| compound | symmetry | case | functional | remark | mean atomic volume [Å³ per atom] | observed |
|---|---|---|---|---|---|---|
| intermetallic WAg | Cmme, No. 67 | - | SevenNet-l3i5 (machine-learned potential) | doubtful: it relaxed to a cell whose proportions differ from the given one's by over 8% | 17.0 | - |
| TlSe-type InGaSe2 | I4/mcm | -3% biaxial strain in the (100) plane | LDA | - | 23.0 | - |
| AlB5N5P | Cm, No. 8 | - | PBE+D3(BJ) | - | 11.9 | - |
| zirconium niobium nitride (ZrNbN2) | I4_1/amd, No. 141 | +2% biaxial strain in the (001) plane | PET-OMAD-S (machine-learned potential) | - | 11.5 | - |
| GeTiSe4 | Cmmm, No. 65 | - | SevenNet-0 (machine-learned potential) | - | 24.1 | - |
| hexagonal close-packed elemental cadmium | - | +2% biaxial strain in the (0001) plane | AM05 | - | 21.3 | unstrained Cd (P63/mmc): volume = 21.59 Å³/atom (diffraction) |
| barium ferroniobate | P4/mmm, No. 123 | P4/mmm order with 67% unlike pairs | PBEsol | - | 13.0 | - |
| MgZn7O8 | P3m1 | -3% biaxial strain in the (0001) plane | PET-OMAD-S (machine-learned potential) | - | 11.5 | - |
| Ti2GeSi3 | P2/c, No. 13 | - | PBEsol | - | 14.3 | - |
| α-quartz silicon(IV) oxide | - | - | non-SCC DFTB (tight binding) | - | 12.3 | volume = 12.54 Å³/atom (diffraction) |
| rhombohedral graphite (carbon) | - | started as R-3m (form 1) | GFN1-xTB (tight binding) | - | 8.5 | volume = 8.74 Å³/atom (diffraction) |
| iron cobalt aluminum arsenide (FeCoAl2As2) | R-3m, No. 166 | +1% biaxial strain in the (11-20) plane | MACE-MPA-0 (machine-learned potential) | - | 15.2 | - |